First-principles data

ordered Al0.5In0.5N in R3m by DFT (PBEsol) -> lattice parameter a 3.301 angstrom, unit cell dimension c 16.39 angstrom, mass density 5.468 g/cc, mean nearest-neighbour distance 1.951 angstrom, minimum interatomic distance 1.861 angstrom
rock-salt cadmium(II) oxide by DFT (r2SCAN) -> lattice parameter a 4.706 angstrom, mass density 8.184 g/cc, mean nearest-neighbour distance 2.353 angstrom, mean interatomic distance between cadmium and its 6 nearest neighbouring atoms 2.353 angstrom [lab value: a = 4.695 Å (298 K), density 8.2 g/cm³ (rock-salt)]
rhombohedral bismuth iodide by PBE+D3(BJ) -> lattice parameter a 7.528 angstrom, unit cell dimension c 20.64 angstrom, mass density 5.799 g/cc, mean nearest-neighbour distance 3.089 angstrom, mean interatomic distance between bismuth and its 6 nearest neighbouring atoms 3.096 angstrom [lab value: a = 7.5, c = 20.68 Å (BiI3 type), density 5.8 g/cm³ (hexagonal, 298 K)]
AlIn2AsSb2 in P3m1 by DFT (PBE) -> lattice parameter a 4.495 angstrom, unit cell dimension c 10.97 angstrom, mass density 4.973 g/cc, mean nearest-neighbour distance 2.674 angstrom, minimum interatomic distance 2.481 angstrom
silicon dioxide in C2, Si-site Ga (GaSi) (site 2 of 3), 1 in 8 by DFT (PBE) -> lattice parameter a 7.751 angstrom, length of lattice vector b 12.31 angstrom, unit cell dimension c 5.015 angstrom, doped-site bond distance d_avg, averaged over the 4 nearest neighbours 1.834 angstrom, change in average atomic volume 3.228 %
CaSrPBr in P4/mmm by DFT (PBEsol) -> lattice parameter a 4.276 angstrom, unit cell dimension c 5.962 angstrom, mass density 3.634 g/cc, mean nearest-neighbour distance 2.981 angstrom, mean interatomic distance between phosphorus and its 6 nearest neighbouring atoms 3.010 angstrom
hafnium disulphide, 2D form by DFT (PBE) -> lattice parameter a 3.643 angstrom, mean nearest-neighbour distance 2.552 angstrom, vertical distance between the top and bottom atoms 2.890 angstrom, mean interatomic distance between sulfur and its 3 nearest neighbouring atoms 2.552 angstrom
cobalt(II) orthosilicate in I41/amd by DFT (PBE) -> lattice parameter a 5.759 angstrom, unit cell dimension c 8.143 angstrom
ordered Na0.5Li0.5NbO3 in R3 by DFT (PBEsol) -> lattice parameter a 5.273 angstrom, unit cell dimension c 14.82 angstrom
ScGaO3 in Cm by DFT (PBE) -> lattice parameter a 12.83 angstrom, length of lattice vector b 3.200 angstrom, unit cell dimension c 6.089 angstrom
Al2NiCo in Pmm2 by DFT (PBE) -> lattice parameter a 2.694 angstrom, length of lattice vector b 3.660 angstrom, unit cell dimension c 5.054 angstrom, mass density 5.718 g/cc, mean nearest-neighbour distance 2.458 angstrom, minimum interatomic distance 2.450 angstrom
NaGe3P3 in Pmc21 by DFT (PBE) -> lattice parameter a 3.670 angstrom, length of lattice vector b 8.499 angstrom, unit cell dimension c 10.54 angstrom [lab value: a = 3.628, b = 8.407, c = 10.332 Å (93 K, diffraction, on the paper's own axes)]
Pt3PO4F3 in R3, O-site N (NO) (4-fold site), 12.5% N by DFT (PBE) -> lattice parameter a 11.50 angstrom, unit cell dimension c 4.686 angstrom, average distance from the dopant site to its nearest neighbor 1.798 angstrom, change in average atomic volume -1.127 %
SnHfGe2O8 in I-4, Ge-site Sb (SbGe) (site 1 of 2), 1 in 8 by DFT (PBE) -> lattice parameter a 4.896 angstrom, unit cell dimension c 10.97 angstrom, doped-site bond distance d_avg, averaged over the 4 nearest neighbours 2.070 angstrom, change in average atomic volume 2.942 %
Rb3CsCl3I in Pm-3m by DFT (PBE) -> lattice parameter a 7.040 angstrom
ordered Sn0.5Ge0.5 in F-43m, Ge-site As (AsGe), 6.25% As by DFT (PBE) -> lattice parameter a 6.224 angstrom, doped-site bond distance d_avg, averaged over the 4 nearest neighbours 2.744 angstrom, change in average atomic volume 0.897 %
NiMnP in P-62m by DFT (PBEsol) -> lattice parameter a 5.782 angstrom, unit cell dimension c 3.403 angstrom
AgInSe2 in P4/nmm by DFT (PBEsol) -> lattice parameter a 3.914 angstrom, unit cell dimension c 11.42 angstrom, mass density 7.228 g/cc, mean nearest-neighbour distance 2.729 angstrom, minimum interatomic distance 2.684 angstrom [lab value: AgInSe2 (chalcopyrite, I-42d): density 5.81 g/cm³ (X-ray)]
hexagonal close-packed osmium, substitutional Mn dopant (MnOs), 1 in 36 by DFT (PBEsol) -> lattice parameter a 2.721 angstrom, unit cell dimension c 4.310 angstrom, doped-site bond distance d_avg, averaged over the 12 nearest neighbours 2.673 angstrom, change in average atomic volume -0.602 %
ordered LaAl1.5In0.5 in Pmm2, Al-site Ge (GeAl) (next to 3 Al), 1 in 12 by DFT (PBEsol) -> lattice parameter a 4.309 angstrom, length of lattice vector b 4.497 angstrom, unit cell dimension c 7.809 angstrom, doped-site bond distance d_avg, averaged over the 3 nearest neighbours 2.556 angstrom, change in average atomic volume 3.693 %
ordered PtGe0.5Si0.5 in Pmn21, Ge-site Ga (GaGe), 12.5% Ga by DFT (r2SCAN) -> lattice parameter a 3.619 angstrom, length of lattice vector b 5.742 angstrom, unit cell dimension c 6.049 angstrom, doped-site bond distance d_avg, averaged over the 8 nearest neighbours 2.686 angstrom, change in average atomic volume -0.284 %
cobalt monoboride in Pnma by DFT (LDA) -> lattice parameter a 5.042 angstrom, length of lattice vector b 3.032 angstrom, unit cell dimension c 3.856 angstrom, mass density 7.859 g/cc, mean nearest-neighbour distance 1.939 angstrom, minimum interatomic distance 1.831 angstrom [lab value: a = 5.25, b = 3.042, c = 3.956 Å (powder X-ray diffraction, on the paper's own axes), density 7.25 g/cm³ (291 K)]
InSc5N6 in C2/m by DFT (PBEsol) -> lattice parameter a 10.52 angstrom, length of lattice vector b 3.186 angstrom, unit cell dimension c 9.003 angstrom, mass density 5.156 g/cc, mean nearest-neighbour distance 2.214 angstrom, β (conventional cell) 115.3 °
fluorite-type nickel disilicide by DFT (PBE) -> lattice parameter a 5.443 angstrom, mass density 4.730 g/cc, mean nearest-neighbour distance 2.357 angstrom, minimum interatomic distance 2.357 angstrom [lab value: a = 5.395 Å (fluorite), density 4.8 g/cm³ (cubic, calculated from X-ray lattice constants)]
MoTaS2Te2 in P3m1 by PBE+D3(BJ) -> lattice parameter a 3.394 angstrom, unit cell dimension c 12.75 angstrom
anatase (titania) by DFT (PBEsol) -> lattice parameter a 3.773 angstrom, unit cell dimension c 9.564 angstrom, mass density 3.896 g/cc, mean nearest-neighbour distance 1.930 angstrom, minimum interatomic distance 1.930 angstrom [lab value: a = 3.78, c = 9.49 Å (anatase), density 3.877 g/cm³ (anatase, calculated from lattice parameters)]
ordered AlAs0.5P0.5 in P-4m2, P-site S (SP), 25% S by DFT (PBE) -> lattice parameter a 3.973 angstrom, unit cell dimension c 5.605 angstrom, doped-site bond distance d_avg, averaged over the 4 nearest neighbours 2.465 angstrom, change in average atomic volume -0.436 %
Mg2SnSiAs4 in C2, under -3% of biaxial strain in the (110) plane by DFT (PBEsol) -> lattice parameter a 8.229 angstrom, length of lattice vector b 10.96 angstrom, unit cell dimension c 5.997 angstrom
AlAgCo in P3m1 by DFT (PBE) -> lattice parameter a 2.805 angstrom, unit cell dimension c 6.392 angstrom, mass density 7.387 g/cc, mean nearest-neighbour distance 2.548 angstrom, minimum interatomic distance 2.436 angstrom
TaTiC2 in R-3m, C-site P (PC), 1 in 14 by DFT (r2SCAN) -> lattice parameter a 3.152 angstrom, unit cell dimension c 15.40 angstrom, doped-site bond distance d_avg, averaged over the 6 nearest neighbours 2.377 angstrom, change in average atomic volume 3.340 %
Al3ScO6 in R3, Sc-site Cd (CdSc), 1 in 4 by DFT (r2SCAN) -> lattice parameter a 4.929 angstrom, unit cell dimension c 13.26 angstrom, doped-site bond distance d_avg, averaged over the 6 nearest neighbours 2.226 angstrom, change in average atomic volume 0.915 %
HfWSTe3 in P3m1, Hf-site In (InHf), 1 in 4 by rev-vdW-DF2 -> lattice parameter a 3.608 angstrom, unit cell dimension c 13.74 angstrom, doped-site bond distance d_avg, averaged over the 3 nearest neighbours 2.685 angstrom, change in average atomic volume 0.918 %